Calculated properties

trigonal Se (P3221) was studied in r2SCAN+D3(BJ), where its unit cell dimension a equals 4.325 angstrom and its cell parameter along the c axis equals 5.021 angstrom. As measured, it has a = 4.3, c = 4.89 Å (diffraction). Within PBEsol, a two-dimensional (2D) nanosheet of BiSb3Se2Te4 is found to have a unit cell dimension a of 4.184 angstrom, a lattice parameter b of 7.257 angstrom, a mean nearest-neighbour (NN) spacing of 2.969 angstrom, a thickness t measured between outermost atomic centres of 7.091 angstrom and a mean nearest-neighbour (NN) distance of selenium for a coordination number of 6 of 3.007 angstrom.